Simulation summary

compound & symmetry & system & theory & remark & result & experiment \\
\hline
CaMgRh2N2 & P4/mmm & - & r2SCAN & - & mean atomic volume 14 Å3/atom & - \\
Cd2ZnSSe2 & P3m1 & - & M06-SX & - & calculated band-gap energy 1.7 eV & - \\
Nb3Ru4Cu & I4/mmm & - & SevenNet-l3i5 (machine-learned potential) & - & elastic stiffness c44 62.62 GPa; ν_VRH 0.409; isotropic aggregate VP 5.376 km s⁻¹; transverse wave speed cT in a polycrystalline solid 2.111 km s⁻¹; elastic-constant Debye temperature TD 286.5 K & - \\
Ca3S2Te & P-3m1 & -1.5% biaxial strain in the (0001) plane & HSE06 & - & calculated band-gap energy 1.9 eV & - \\
α-cristobalite SiO2 & - & - & r2SCAN & - & lowest ω_opt(Γ) (< 0 if imaginary) 50.87 cm⁻¹ & - \\
intermetallic GaAl3 & C2/m & - & PET-MAD-S 1.6 (machine-learned potential) & - & formation enthalpy 0.0 eV/atom & - \\
Ba2SrZrAl2O9 & P-3m1 & - & HSE06 & - & mean atomic volume 13 Å3/atom & - \\
InAlN2 & R-3m & at 5 GPa & r2SCAN & - & lattice constant a 3.054 angstrom; cell parameter along the c axis 15.18 angstrom; density 6.899 g/cm^3; average nearest-neighbour interatomic distance 2.125 angstrom; min. N–1NN distance 2.076 angstrom; longest center-to-vertex distance in the N coordination polyhedron 2.274 angstrom & - \\
intermetallic LaYAg2 & P4/mmm & - & optPBE-vdW & - & DOS within ~0.2 eV of EF 0.911 states/eV per atom; average Fermi velocity 3.919 10⁵ m/s & - \\
ScNi4Ga & Cmmm & - & r2SCAN & without LO-TO splitting & highest phonon wavenumber at q = 0 (without LO–TO splitting) 363 cm⁻¹ & - \\
h-BN & P6_3/mmc & - & r2SCAN+rVV10 & doubtful & lattice thermal conductivity (κxx + κyy + κzz)/3 at room temperature 220.2 W m⁻¹ K⁻¹; κL perpendicular to c at room temperature 327.5 W m⁻¹ K⁻¹; c-axis phonon thermal conductivity κph at room temperature 5.752 W m⁻¹ K⁻¹; isotropic average of the lattice thermal conductivity tensor at room temperature in the absence of isotopic disorder 274.1 W m⁻¹ K⁻¹ & thermal conductivity 0.19 W/(cm K) (hexagonal, ceramic, 323 K, hot-pressed, parallel to pressing direction), thermal conductivity 390 W/(m K) (polycrystal, in the basal plane, 295 K, steady state), thermal conductivity 1.7 W/(m K) (hexagonal, polycrystal, along c, 298 K, pyrolytic BN, textured) \\
NiAs-type TiS & - & -2.4% uniaxial strain along [1-100] & HSE06 & - & calculated band-gap energy 0.0 eV & - \\
Ga4AsPSb2 & I-4 & +1.5% uniaxial strain along [100], other dimensions held & B3LYP & - & calculated band-gap energy 0.8 eV & - \\
BaRh2AsP & I4mm & - & r2SCAN & - & intrinsic resistivity at 300 K 41 uOhm cm & - \\
MgHgS2 & Pmc21 & - & WC & doubtful: it includes the strain energy of another functional's geometry & energy relative to the P-4m2 phase -0.87 meV per atom & - \\
A15 Fe & - & - & r2SCAN & doubtful: two programs disagree under PBEsol & DOS spin polarization near EF -67.77 % & - \\
Y2ZnPt3 & R-3m & on the lattice of Y2ZnNi3 & HSE06 & - & DOS within ~0.2 eV of EF 0.351 states/eV per atom & - \\
HfTaGaC & P-3m1 & -0.5% biaxial strain in the (11-20) plane & r2SCAN & - & mean atomic volume 15 Å3/atom & - \\
ZrVS3Se & P3m1 & - & HSE06 & doubtful & calculated band-gap energy 0.5 eV & - \\
As2Se3 & C2/m & -3% uniaxial strain along [100] & PET-OMat-S+D3(BJ) (machine-learned potential) & without LO-TO splitting & highest phonon wavenumber at q = 0 (without LO–TO splitting) 244 cm⁻¹ & - \\
Sc2HfCu & P4/mmm & - & HSE12s+SOC & - & DOS within ~0.2 eV of EF 0.905 states/eV per atom; average Fermi velocity 2.749 10⁵ m/s; Voigt–Reuss–Hill shear modulus 44.46 GPa; polycrystalline Young's modulus (Hill) 112.7 GPa; elastic stiffness c11 149.0 GPa; elastic stiffness c12 34.59 GPa & - \\
YCuIn3 & I4mm & - & PBEsol & - & lowest ω_opt(Γ) (< 0 if imaginary) 47.90 cm⁻¹; ρab (phonon-limited, 300 K) 16.77 uOhm cm; phonon-induced electrical resistivity in the c direction at room temperature 39.13 uOhm cm; e-ph coupling constant 0.263; mean free path of electrons at room temperature 13.08 nm & - \\
Nb2PtS4Se2 & P3m1 & - & mBEEF & doubtful: it includes the strain energy of another functional's geometry & formation enthalpy -0.7 eV/atom & - \\
L21 NbRu2Al & - & - & HISS & doubtful & calculated band-gap energy 0.6 eV & - \\
In3AlP2Sb2 & Pm & - & BEEF-vdW & - & mean atomic volume 30 Å3/atom & - \\
LaSeAt & R-3m & - & r2SCAN+D3(BJ) & - & maximum zone-centre phonon frequency ω_max of the modelled cell 179.4 cm⁻¹ & - \\
3R-CuGaO2 & - & at 2.5 GPa & r2SCANh & - & calculated band-gap energy 2.2 eV & CuGaO2 (R-3m) at ambient pressure: band gap 2.55 eV (powder, optical absorption) \\
Ag2TiF6 (silver titanium fluoride) & P-31m & - & r2SCANh & - & calculated direct gap Eg,dir 3.999 eV & - \\
BaZnInGa2 & Imm2 & - & LAK & doubtful: it includes the strain energy of another functional's geometry & formation enthalpy -0.4 eV/atom & - \\
Mo2N & R-3m & at 2 GPa & HISS & - & DOS within ~0.2 eV of EF 0.388 states/eV per atom; average Fermi velocity 4.935 10⁵ m/s & - \\
MgCdZn2S4 (magnesium cadmium zinc sulfide) & I-42m & on the lattice of MgCdZn2Se4 & DD-RSH-CAM & - & calculated direct gap Eg,dir 3.246 eV & - \\
intermetallic Y3ScAu4 & P4/mmm & - & PET-OMat-S (machine-learned potential) & - & elastic stiffness c44 30.73 GPa; ν_VRH 0.367; isotropic aggregate VP 3.420 km s⁻¹; transverse wave speed cT in a polycrystalline solid 1.565 km s⁻¹; elastic-constant Debye temperature TD 186.2 K & - \\